Simulation summary

formula	space group	system	lab value	theory	remark	net magnetization [μ_B/atom]
ordered Ba₀.₅Ca₀.₅CrO₃	P4/mmm, No. 123	spins ferromagnetic	-	PBEsol+U	-	0.40
strontium titanium ruthenium oxide (Sr₂TiRuO₆)	I4/m, No. 87	on the lattice of Sr2HfRuO6	-	DFT (PBEsol)	-	0.20
calcium chromium fluoride (CaCrF₄)	I4/mcm, No. 140	spins ferromagnetic	-	hybrid DFT (HSE06)	-	0.67
chromium chloride (CrCl₃)	R3̄, No. 148	on the lattice of CrBr3	unstrained CrCl3 (rhombohedral low-temperature phase, R-3): saturation moment per atom = 0.75 μB (in a saturating field, 2 K, magnetization)	r²SCAN+rVV10	-	0.75
Ni₄TiSiO₈	F4̄3m, No. 216	-	-	PBE+U	-	0.57
VMoSeTe3	-	sheet	-	DFT (PBEsol)	-	0.15
intermetallic MnFeCo₂	Cmm2, No. 35	-	-	DFT (PBE)	-	1.92
PdNi3	P4/mmm	-1.2% uniaxial strain along [110]	unstrained Ni0.75Pd0.25 (alloy, Fm-3m): saturation moment per atom = 0.59 μB	AM05	-	0.56
iron silicide (Fe₃Si)	Pm3̄m, No. 221	-	Fe3Si (DO3, Fm-3m): saturation moment per atom = 1.2 μB (extrapolated to 0 K)	WC	-	1.49
intermetallic MnCoNi₆	P4/mmm, No. 123	+0.8% biaxial strain in the (001) plane	-	AM05	-	1.10
cesium nickel iodide (CsNiI₃)	P6₃/mmc, No. 194	-	-	DFT (PBE)	-	0.00
ZnNi2O4	Fd-3m	-	-	hybrid DFT (HSE06)	-	0.29
Cs₂CoP₂O₇	P4̄2₁m, No. 113	-	-	DFT (r2SCAN)	-	0.00
Sb₂V₂P₃Cl₃	Pmm2, No. 25	-	-	DFT (PBE)	-	0.40
chromium cobalt thallium selenide (CrCo₃Tl₂Se₄)	P4̄m2, No. 115	-	-	DFT (LDA)	doubtful	0.37
Ag2NiPtO4	Pc	-	-	DFT (r2SCAN)	-	0.00
antiperovskite Mn₃GaC	Pm3̄m, No. 221	-	saturation moment per atom = 0.852 μB (cubic perovskite, ferromagnetic cubic phase)	DFT (LDA)	-	0.72
potassium lanthanum vanadium oxide (KLaV₂O₆)	P4/mmm, No. 123	-	-	HSE03	-	0.20
magnesium iron oxide (MgFeO₂)	Pmmm, No. 47	+1% biaxial strain in the (001) plane, other dimensions held	-	DFT (LDA)	-	0.00
vanadium tantalum molybdenum oxide (V₂TaMoO₈)	Cmmm, No. 65	-	-	DFT (PBEsol)	-	0.38
iron lead tantalum oxide (FePb₂TaO₆)	C2/m, No. 12	-	-	DFT (LDA)	-	0.49
rubidium cobalt niobium oxide (Rb₂Co₂Nb₄O₁₃)	C2/m, No. 12	-	-	DFT (r2SCAN)	-	0.29
Sr2TiCrO6	P4/mmm	-0.75% biaxial strain in the (001) plane	-	DFT (PBE)	-	0.20
intermetallic TbYNi₄	F4̄3m, No. 216	-2% biaxial strain in the (001) plane	-	DFT (PBEsol)	-	1.01
Co	Fm-3m	+1% biaxial strain in the (110) plane, other dimensions held	unstrained Co (fcc, Fm-3m): saturation moment per atom = 1.7 μB (bulk phase value)	DFT (PBE)	-	1.63
calcium manganese selenide (CaMnSe₂)	I4₁/amd, No. 141	-	-	hybrid DFT (HSE06)	-	0.00
tantalum vanadium sulfide (TaVS₅)	Pm, No. 6	-	-	DFT (LDA)	-	0.00
Fe₃Mn₆GeSi₂	P3̄m1, No. 164	-2.25% biaxial strain in the (0001) plane	-	DFT (PBEsol)	-	0.53
RuWO5	I4mm	-	-	rSCAN	-	0.22
NiSnO₂Cl₂	-	nanosheet, +1.5% uniaxial strain along a shortest lattice vector	-	DFT (LDA)	-	0.33
iron gallium boride (Fe₃GaB)	Pm3̄m, No. 221	spins alternating (111) planes	-	SCAN	-	0.00
MnWPAs	P3m1, No. 156	-	-	DFT (PBE)	not the ground state	0.47